Simulation summary

Compound	Space group	System	Theory	Result	experiment
C2SSiTi4	P-6m2, hexagonal	(11-20) surface, t_film = 6.2 Å	hybrid DFT (HSE06)	calculated electronic band gap 0.00 eV	-
iron(II,III) sulfide (Fe3S4)	C2/m, monoclinic	-	sX-LDA	maximum site-projected spin moment 4.253 Bohr magnetons	Fe3S4 (Fd-3m): ordered moment = 3 μB (for Fe, 10 K, neutron powder diffraction)
Al3Ga5S4Se4	P3m1, trigonal	neutral Ga-on-S antisite defect (site 2 of 4), periodic cell with 48 atoms	r2SCAN+D3(BJ)	net spin magnetisation per cell 1 Bohr magnetons; maximum site-projected spin moment 0.145 Bohr magnetons	-
CaO8Ti2W	C2/m, monoclinic	(1 0 0) surface, t_film = 10.5 Å	hybrid DFT (HSE06)	ionization potential 7.79 eV	-